DFT results

LDA gives MgCrN2 in P63/mmc (remark: doubtful: it includes the strain energy of another functional's geometry) an E_f of -1.10 eV per atom. HSE06 predicts that MoCoNi3 in Cm (remark: doubtful: it includes the strain energy of another functional's geometry) has an E_f of 0.07 eV per atom. BLYP gives Ca2LaGeN in P4/mmm an E_f of -0.98 eV per atom. PET-OMAD-S (machine-learned potential) predicts that MgAgP in P4/nmm has an E_f of -0.31 eV per atom. PBEsol predicts that Y4AlGaSn4 in Pmmm ((1+1) SL) has an E_f of -0.66 eV per atom. PBEsol predicts that GeS2 in I-42d has an E_f of -0.34 eV per atom. In the lab, GeS2 (P21/c) shows a formation enthalpy of -125 kJ/mol (at 298 K, by fluorine bomb calorimetry). SevenNet-0 (machine-learned potential) gives Li2Lu2Pd2SiGe in R3m ((1+1) SL) an E_f of -0.71 eV per atom. r2SCAN predicts that Li2AuSb in F-43m has an E_f of -0.61 eV per atom. PBEsol gives Ni3HgAlGa in Pmmm ((2+2) SL) an E_f of -0.35 eV per atom. LDA gives NiCu3 in I4/mmm (remark: doubtful: it includes the strain energy of another functional's geometry) an E_f of 0.02 eV per atom. SCAN gives Hf3Au in P4/mmm (remark: doubtful: it includes the strain energy of another functional's geometry) an E_f of -0.40 eV per atom. rVV10 gives TaWS4 in R3m (2 + 2 superlattice) an E_f of -1.01 eV per atom.